{"formula": "AlBP₂", "sg": "#31", "case": "+0.8% strain applied along the [001] axis", "xc": "LDA", "volume [Å3/atom]": 15}
{"formula": "WMoPt₂", "sg": "#123", "xc": "OFR2", "volume [Å3/atom]": 15}
{"formula": "ScAu₂Cd", "sg": "#225", "xc": "r²SCAN", "volume [Å3/atom]": 19}
{"formula": "4H-zinc sulfide", "xc": "PBEsol", "volume [Å3/atom]": 19, "experimental value": "volume 19.81 Å³/atom (4-layer polytype, diffraction)"}
{"formula": "Ag₄Al₃", "sg": "#71", "xc": "PET-MAD-S 1.6 (machine-learned potential)", "volume [Å3/atom]": 16}
{"formula": "Pb2SeTe", "sg": "R3m", "xc": "PBEsol", "volume [Å3/atom]": 40}
{"formula": "CeSH", "sg": "#194", "xc": "r²SCAN", "volume [Å3/atom]": 17}
{"formula": "TiMo₃CN₃", "sg": "#156", "xc": "r²SCAN+SOC", "volume [Å3/atom]": 10}
{"formula": "Hf₂TaCN", "sg": "#160", "xc": "r²SCAN", "volume [Å3/atom]": 14}
{"formula": "P₄SeTe₅", "sg": "#12", "xc": "PET-OMat-S (machine-learned potential)", "volume [Å3/atom]": 26}
{"formula": "In₃AlN₂P₂", "sg": "#38", "xc": "PBEsol", "volume [Å3/atom]": 19}
{"formula": "3R-molybdenum diselenide", "sg": "#160", "case": "+2.4% isotropic strain within the (0001) plane", "xc": "rev-vdW-DF2", "volume [Å3/atom]": 21}
{"formula": "AgPtAs", "sg": "#216", "xc": "HSE03+SOC", "volume [Å3/atom]": 19}
{"formula": "spinel MgV₂O₄", "sg": "#227", "case": "-1.6% strain applied along the [001] axis", "xc": "r²SCAN", "remark": "not the ground state", "volume [Å3/atom]": 11, "experimental value": "unstrained MgV2O4 (Fd-3m): volume 10.66 Å³/atom (diffraction)"}
{"formula": "BaCaLa₂O₅", "sg": "#71", "xc": "MACE-MPA-0 (machine-learned potential)", "volume [Å3/atom]": 17}
{"formula": "SnGe₂Si₅", "sg": "#25", "xc": "OFR2", "volume [Å3/atom]": 22}
{"formula": "Ta₂NbMn₃Co₃Ga₃", "sg": "#44", "xc": "SG4", "volume [Å3/atom]": 13}
{"formula": "yttrium dialuminide (YAl₂)", "sg": "#191", "xc": "LDA", "volume [Å3/atom]": 20}
{"formula": "MgMoO4", "sg": "C2/c", "xc": "rVV10", "volume [Å3/atom]": 12, "experimental value": "MgMoO4 (C2/m): volume 13.23 Å³/atom (293 K, diffraction)"}
{"formula": "TiTa₂Si₂C₅", "sg": "#156", "xc": "PBEsol", "volume [Å3/atom]": 12}
{"formula": "NiCo2SiGe", "sg": "P-6m2", "case": "at 3 GPa", "xc": "revTPSS", "volume [Å3/atom]": 12}
{"formula": "RbLiMg₃O₄", "sg": "#8", "xc": "r²SCAN", "volume [Å3/atom]": 13}
{"formula": "Sr₃CaTa₂O₉", "sg": "#164", "xc": "PBEsol", "volume [Å3/atom]": 14}
{"formula": "Hg₂Cd₃", "sg": "#12", "xc": "r²SCAN", "remark": "doubtful: it relaxed to a cell whose proportions differ from the given one's by over 8%", "volume [Å3/atom]": 23}
{"formula": "Ba₃SrBi₂O", "sg": "#71", "xc": "HSE06", "volume [Å3/atom]": 36}
{"formula": "Ti₂PdNiZn₂In₂", "sg": "#115", "xc": "r²SCAN+rVV10", "volume [Å3/atom]": 16}
{"formula": "CaCd₂Zn₂Te₅", "sg": "#160", "case": "+1.5% strain applied along the [0001] axis", "xc": "HSE06", "volume [Å3/atom]": 35}
{"formula": "Sc2AlSi2", "sg": "P4/mbm", "xc": "r²SCAN+rVV10", "volume [Å3/atom]": 17}
{"formula": "Ti₂GaC", "sg": "#166", "xc": "r²SCAN+rVV10", "volume [Å3/atom]": 13}
{"formula": "anticotunnite lithium oxide", "xc": "r²SCAN", "volume [Å3/atom]": 8, "experimental value": "Li2O (Fm-3m): volume 8.26 Å³/atom (diffraction)"}
{"formula": "BaPdCuGa", "sg": "#160", "xc": "HSE12s", "volume [Å3/atom]": 24}
{"formula": "Sc₄InAl", "sg": "#187", "xc": "MACE-MPA-0 (machine-learned potential)", "volume [Å3/atom]": 22}